SnZn₇Se₄Te₄ (Pm, #6); DFT-HSE06; calculated bandgap: 0.00 eV
Sr₂LuBiO₆ (C2/m, #12); DFT-r2SCAN; formation energy: -2.70 eV per atom
LiCd₂GaS₄ (I-4, #82); DFT-HSE06; lattice parameter along the a axis: 5.643 Å; lattice parameter c: 11.34 Å; calculated density: 3.952 g/cc; mean nearest-neighbour distance: 2.371 Å; shortest S nearest-neighbour distance: 2.290 Å; maximum first-shell bond length around sulfur: 2.559 Å
h-BN (P6₃/mmc, #194), -3% (0001) biaxial strain; MS2 (remark: doubtful); directionally averaged hole effective mass (harmonic mean): 0.962 m_0
Na₃BrI₂ (Imm2, #44); PET-OMat-S (machine-learned potential) (remark: without LO-TO splitting); highest optical phonon frequency at Γ: 162 cm^-1
LiSb3O8 (P21/c); DFT-r2SCAN; minimum optical phonon frequency ω_min at the Γ point (imaginary modes negative): 63.36 cm^-1; mean high-frequency relative permittivity: 4.064; n_avg (long-wavelength limit, mean over directions): 2.016
ZrSn₂S₆ (P-31m, #162), P-31m-ordered, unlike-pair fraction 33%; r2SCAN50; calculated bandgap: 4.05 eV
BaCrS₂ (P4/nmm, #129), all spins aligned parallel; DFT (LDA); net magnetization: 0.97 μ_B/atom
HfTiRhAu₃ (P4mm, #99); DFT-r2SCAN (remark: doubtful: two programs disagree under PBEsol); n at 193 nm: 1.538
InSnCrCl₆ (P3, #143), +1.5% shear deformation between [1-100] and [11-20]; r2SCAN+rVV10; calculated bandgap: 1.88 eV
Nb₂NiBi (P2₁/m, #11), -0.5% (010) biaxial strain; DFT-PBEsol; calculated bandgap: 0.00 eV
ordered Hf₀.₇₅Ti₀.₂₅Se₂ (R-3m, #166), keeping the Hf₃ZrSe₈ lattice; DFT (LDA); photon energy at which the absorption coefficient reaches 10 μm⁻¹: 1.141 eV; reflectance R at λ = 589 nm: 37.55 %; n at 589 nm: 2.648; optical constant k at λ = 589 nm: 1.911; n at 193 nm: 1.812; optical constant k at λ = 193 nm: 1.755
TiMoInC (P6₃mc, #186); DFT-PBEsol; cell volume per atom: 14.3 Å³/atom
Y₅CN₄ (I4/m, #87); PET-OMAD-S (machine-learned potential); formation energy: -1.49 eV per atom
TiTa2Mo (P4/mmm); PET-OMat-S (machine-learned potential); cell volume per atom: 17.3 Å³/atom
Ag2Al (Pmmn), -1.5% biaxial strain in the (001) plane, other dimensions held; DFT-r2SCAN; mean nearest-neighbour distance: 2.743 Å; shortest Al nearest-neighbour distance: 2.726 Å; maximum first-shell bond length around aluminum: 2.923 Å
MnAl6Sn2 (P-62m); DFT-r2SCAN; electronic DOS in a window of about ±0.2 eV centered on the Fermi energy: 0.307 states/eV per atom; degree of spin polarisation around E_F: -17.50 %; maximum atom-resolved spin moment: 1.167 Bohr magnetons; orbital moment of the most magnetic element: 0.017 Bohr magnetons
Cd4Te3S (Pm-3m); DFT (LDA); electronic DOS in a window of about ±0.2 eV centered on the Fermi energy: 0.482 states/eV per atom
SiCl₃ (R-3, #148), pressure: 1.5 GPa; HSE06+D3; cell volume per atom: 26.6 Å³/atom
Zr2NiAsP (P63/mmc); MACE-MPA-0 (machine-learned potential); Voigt–Reuss–Hill shear modulus: 91.60 GPa; modulus of elasticity (Hill average): 232.9 GPa; elastic stiffness constant C11: 284.3 GPa; elastic stiffness constant C12: 112.6 GPa; elastic stiffness constant C13: 125.7 GPa; elastic stiffness constant C33: 236.5 GPa
WPt7 (Fm-3m); PET-OMat-S (machine-learned potential); formation energy: -0.08 eV per atom
Ag₂AlGaSe₄ (I-4, #82), +1.6% (001) biaxial strain; DFT-r2SCAN; cell volume per atom: 24.9 Å³/atom
NaYIn₂Br₆ (R3, #146); DFT-PBEsol; minimum optical phonon frequency ω_min at the Γ point (imaginary modes negative): 38.77 cm^-1
CoNi₂Si₄ (R-3m, #166), keeping the PtNi₂Si₄ lattice; DFT-PBEsol; bulk modulus B_0: 128 GPa
Cd₆ZnS₃Te₄ (R3m, #160); DFT-r2SCAN; calculated density: 5.344 g/cc; mean nearest-neighbour distance: 2.629 Å; lattice parameter along the a axis: 4.384 Å; lattice parameter c: 75.41 Å; Zn-site bond length averaged over the 4 nearest neighbours: 2.661 Å
GeSi₅ (P-3m1, #164), uniaxial strain ε = +2% along [0001]; GFN1-xTB (tight binding); minimum optical phonon frequency ω_min at the Γ point (imaginary modes negative): 49.28 cm^-1
In₄BNP₄ (R3m, #160); MACE-MPA-0 (machine-learned potential); elastic stiffness constant C44: 22.02 GPa; Voigt-Reuss-Hill Poisson ratio ν_VRH: 0.348; Vickers hardness (empirical model): 3.922 GPa; longitudinal acoustic velocity (polycrystalline average): 4.835 km s⁻¹; v_t (polycrystal): 2.337 km s⁻¹; θ_D^el: 282.4 K
MnFe₃Co (I4mm, #107); MEAM (force field); elastic stiffness constant C44: 122.3 GPa; Voigt-Reuss-Hill Poisson ratio ν_VRH: 0.305; longitudinal acoustic velocity (polycrystalline average): 5.976 km s⁻¹; v_t (polycrystal): 3.165 km s⁻¹; θ_D^el: 462.8 K
CaPdSnGe (R3m, #160); DFT-r2SCAN; cell volume per atom: 23.6 Å³/atom
Ta3N5 (Cmcm), +1% biaxial strain in the (100) plane; DFT-PBEsol; cell volume per atom: 12.8 Å³/atom; vs measured: unstrained Ta3N5 (Cmcm): volume = 12.73 Å³/atom (diffraction)
Hf2N2Se (Immm); optB86b-vdW; minimum optical phonon frequency ω_min at the Γ point (imaginary modes negative): 46.06 cm^-1
In₅P₂As₂Sb (C2, #5); DFT-PBEsol; θ_D^el: 244.0 K